Crystal  Symmetry  System  Functional  Result  lab value
LiGe  P2/m, #10  -  r²SCAN, from the optical spectrum  plasma energy of the free electrons 6.92 eV  -
MoO3  Pc  -  r²SCAN+rVV10  energy of formation -2.1 eV/atom  MoO3 (Pnma): formation enthalpy = -1.929 eV/atom (powder, combustion calorimetry)
LiPt$_3$Sn$_2$  P6/mmm, #191  -  r2SCAN  volume 20 Å³/atom  -
KSbTe$_2$  P6$_3$/mmc, #194  -  r²SCAN, of the electrons alone, at long wavelengths  birefringence 1.400; refractive index 3.433  -
Ti$_3$B$_4$  Immm, #71  -  r2SCAN  phonon-limited resistivity at 300 K 13 μΩ cm  -
Li$_6$AlCrO$_4$F$_4$  P2/m, #10  -  harmonic phonons (r²SCAN+U, with PBEsol+U's Born charges)  lowest optical phonon at Γ (negative if imaginary) by r2SCAN+U 115 cm⁻¹; highest phonon at Γ without the LO shift by r2SCAN+U 733 cm⁻¹; lowest phonon among the waves that double the cell (negative if imaginary) by r2SCAN+U 60 cm⁻¹; most imaginary phonon (negative, or 0 if there is none) by r2SCAN+U 0 cm⁻¹; top of the phonon spectrum by r2SCAN+U 762 cm⁻¹; mean phonon frequency by r2SCAN+U 380 cm⁻¹  -
LuSi  Cmcm, #63  -  r²SCAN, from the Fermi surface  mean plasma frequency 4.27 eV  -
YZn$_2$Al$_6$P$_8$  R$\bar{3}$m, #166  -  r2SCAN  density 3.00 g/cm³; cohesive energy 3.99 eV/atom; states at Fermi level 0.152 per eV per atom  -
BaPt$_4$Sb$_{12}$  Im$\bar{3}$, #204  -  a learned potential, quasi-harmonic to first order, on a structure that the potential relaxed and DFT didn't  mean linear thermal expansion at 300 K by a learned potential 7.4 10⁻⁶/K; mean linear thermal expansion from 300 to 1000 K by a learned potential 7.6 10⁻⁶/K; mean Grüneisen parameter at 300 K by a learned potential 1.20; thermal pressure coefficient at 300 K by a learned potential 1.92 MPa/K; thermal expansion along a at 300 K by a learned potential 7.4 10⁻⁶/K; thermal expansion along b at 300 K by a learned potential 7.4 10⁻⁶/K  -
cubic perovskite BaBiO$_3$  -  -  r2SCAN  volume 17 Å³/atom  BaBiO3 (C2/m): volume = 16.35 Å³/atom (diffraction)
LiTiAl6  Fm-3m  -  r2SCAN  energy of formation -0.2 eV/atom  -
L12 NaPb$_3$  -  -  PBEsol  logarithmic mean energy of the phonons that couple 6.0 meV; London penetration depth without defects 39 nm; coherence length without defects 144 nm; spread of the superconducting gap over the Fermi surface 31 %; product of λ and the phonons' mean square energy 47 meV²  -
Na2Ag2Sn  P-3m1  -  r2SCAN  energy of formation 0.0 eV/atom  -
NaMgAs  P4/nmm, #129  -  HSE06  static permittivity 17  -
K2Sr2OI4  Ibam  temperature: 300  r²SCAN+rVV10  lattice thermal conductivity in its best direction at 300 K by the Boltzmann equation in r2SCAN 1.14 W/(m K); mean lattice thermal conductivity with one isotope of each element at 300 K by the Boltzmann equation in r2SCAN 0.67 W/(m K); share of the heat-carrying phonons' scattering that is by four-phonon collisions at 300 K by the Boltzmann equation in r2SCAN 17 %; free path beyond which half of the heat is carried at 300 K by the Boltzmann equation in r2SCAN 5.6 nm  -
LiMg2In2  R-3m  -  r²SCAN+rVV10  share of sunlight that a flat surface absorbs 17 %; plasmonic quality −ε1/ε2 at 633 nm 1.51; reflectance at 633 nm 82 %; transmittance of daylight through a film 10 nm thick 18 %; contrast of the reflectance between polarisations at 633 nm 16 points; ratio of the second-greatest to the greatest of the three principal plasma energies 1  -
K$_3$Nb$_3$O$_6$(BO$_3$)$_2$  P31m, #157  -  the Bethe-Salpeter equation (on r²SCAN's bands)  binding energy of the lowest singlet exciton by the Bethe-Salpeter equation 0.432 eV; separation of the lowest singlet from the first that isn't dark 0.000 meV; height of the lowest singlet exciton above the lowest triplet 12.8 meV  -
Ra$_2$Pt  P6$_3$mc, #186  -  isotropic Eliashberg theory in PBEsol  superconducting temperature by isotropic Eliashberg theory 0.0 K  -
Na3Ti2Si2O8(PO4)  Cc  -  r2SCAN  shear modulus 59 GPa; Young's modulus 149 GPa  -
NaLaSnSe4  Ama2  -  PBEsol, on the structure from r²SCAN+rVV10  electronic permittivity in PBEsol 7.89  -
antiperovskite La$_3$InN  -  -  phonons alone in PBEsol, at 300 K  mean free path of electrons at 300 K 6.3 nm  -
Rb$_2$NiTe$_2$  Immm, #71  -  r2SCAN  electronic permittivity 6.42; lowest optical vibration at Γ 45 cm⁻¹; highest vibration at Γ, with the longitudinal shift 237 cm⁻¹  -
Ti$_3$Ni$_3$Sb$_4$  I$\bar{4}$3d, #220  -  r2SCAN  energy of formation -0.4 eV/atom  -
Ti$_3$Fe$_4$Os$_2$Si$_3$  I4/mmm, #139  -  r2SCAN  density 9.53 g/cm³; energy above competing phases 40 meV/atom; cohesive energy 5.80 eV/atom  -